## PbSi3C2Ge2 [Cm]
PET-MAD-S 1.6 (machine-learned potential) results
mean atomic volume: 18.5 Å³/atom

## Li3AgC2O6 [C2/m], P = 12 GPa
GGA-PBE results
mean atomic volume: 9.0 Å³/atom

## Cd4SSe3 [P4/mmm]
r²SCAN results
mean atomic volume: 22.4 Å³/atom

## CuAl2 [P-3m1]
GGA-PBEsol results
mean atomic volume: 14.4 Å³/atom
lab value: CuAl2 (I4/mcm): volume 14.96 Å³/atom (diffraction)

## La2PtAuAl6 [Cm], at 4 GPa
GGA-PBEsol results
mean atomic volume: 19.6 Å³/atom

## ordered Ga0.4Al0.6Sb [C2]
PET-OMat-S (machine-learned potential) results
mean atomic volume: 30.2 Å³/atom

## MoVAl [I4mm]
LAK results
mean atomic volume: 15.1 Å³/atom

## CsCl-type LaMg
LDA results
mean atomic volume: 28.8 Å³/atom
lab value: volume 31.17 Å³/atom (diffraction)

## Mo6PbSe4S4 [P-1], +1% (001) biaxial strain
PET-OMat-S (machine-learned potential) results
mean atomic volume: 20.9 Å³/atom

## LiNO3 [R-3c]
PET-MAD-S 1.6 (machine-learned potential) results
mean atomic volume: 9.5 Å³/atom

## VW3 [Cmmm], +0.5% (001) biaxial strain
GGA-PBE results
mean atomic volume: 15.6 Å³/atom

## Li2SnCl6 [Fm-3m]
SevenNet-0 (machine-learned potential) results
mean atomic volume: 27.6 Å³/atom

## ordered Hf0.5Zr0.5O2 [Pmmn]
r²SCAN results
mean atomic volume: 11.1 Å³/atom

## Ti8CN3 [C222]
GGA-PBEsol results
mean atomic volume: 12.5 Å³/atom

## LuInN2 [P3m1]
LDA results
mean atomic volume: 15.4 Å³/atom

## PdNi3Ge4 [Pm], P = 1.5 GPa
PET-OMat-S (machine-learned potential) results
mean atomic volume: 14.3 Å³/atom

## zinc blende ScN
GGA-PBEsol results
mean atomic volume: 14.2 Å³/atom
lab value: ScN (Fm-3m): volume 11.39 Å³/atom (diffraction)

## IrNiSi4 [R-3m]
PET-OMat-S (machine-learned potential) results
mean atomic volume: 14.5 Å³/atom

## orthorhombic PtSi [Pnma], +0.5% uniaxial strain along [100]
GGA-PBEsol results
mean atomic volume: 14.9 Å³/atom
lab value: unstrained PtSi (Pnma): volume 14.79 Å³/atom (diffraction)

## Mg2Zn3S4Se [R3m], +1.5% (0001) biaxial strain
GGA-PBEsol results
mean atomic volume: 21.6 Å³/atom

## ordered Mg0.5Zn0.5O [P3m1]
GGA-PBE results
mean atomic volume: 12.3 Å³/atom

## Rb2PtI6 [Fm-3m]
GGA-PBE results
mean atomic volume: 42.8 Å³/atom
lab value: volume 39.20 Å³/atom (diffraction)

## CuO2 [Cmcm], at 10 GPa
r2SCAN+D3(BJ) results
mean atomic volume: 8.6 Å³/atom
lab value: CuO2 (Fmmm) at ambient pressure: volume 18.93 Å³/atom (diffraction)

## LaBiRu2O6 [R32], P = 7.5 GPa
GGA-PBEsol results
mean atomic volume: 11.6 Å³/atom

## La3AlC [Pm-3m]
r2SCAN+rVV10 results
mean atomic volume: 28.1 Å³/atom

## GaAlP2 [Cm], -0.8% biaxial strain in the (001) plane
GGA-PBEsol results
mean atomic volume: 20.1 Å³/atom

## NbMo [Cmmm]
GGA-PBEsol results
mean atomic volume: 16.4 Å³/atom

## spinel CdIn2O4 [Fd-3m]
MACE-MPA-0 (machine-learned potential) results
mean atomic volume: 14.5 Å³/atom
lab value: volume 13.75 Å³/atom (diffraction)

## Lu2GaAlO6 [Cm]
GGA-PBEsol results
mean atomic volume: 11.7 Å³/atom

## LaMnAsO [P4/nmm], P = 4 GPa
PET-OMat-S (machine-learned potential) results
remark: doubtful: it relaxed to a cell whose proportions differ from the given one's by over 8%
mean atomic volume: 16.5 Å³/atom

## B11 TiAg, +1.6% (110) biaxial strain
r²SCAN results
mean atomic volume: 17.3 Å³/atom
lab value: unstrained TiAg (P4/mmm): volume 17.17 Å³/atom (diffraction)

## TiCr3Al2C2 [P3m1], uniaxial strain ∥ [11-20]: -1.2%
PET-OMAD-S (machine-learned potential) results
mean atomic volume: 11.3 Å³/atom